delafossite PdCoO2 (R-3m), at 10 GPa by DFT (PBEsol) → density of states within about 0.2 eV of the Fermi level 0.139 states/eV per atom, Drude plasma energy (mean over directions) 3.774 eV, Drude plasma energy (in the basal plane) 4.618 eV, resistivity times mean free path, ρλ (mean over directions) 22.04 10⁻¹⁶ Ω m², resistivity times mean free path, ρλ (in the basal plane) 14.72 10⁻¹⁶ Ω m², mean Fermi velocity 4.914 10⁵ m/s; vs observed: PdCoO2 (R-3m) at ambient pressure: plasma energy = 4.09 eV (single crystal, in the basal plane, Drude fit to the optical conductivity), plasma energy = 4.13 eV (in the basal plane, Drude-Lorentz fit to infrared conductivity)
monoclinic Cu₂Pd (C2/m), at 2 GPa by HSE06 hybrid DFT → volume 13 Å³/atom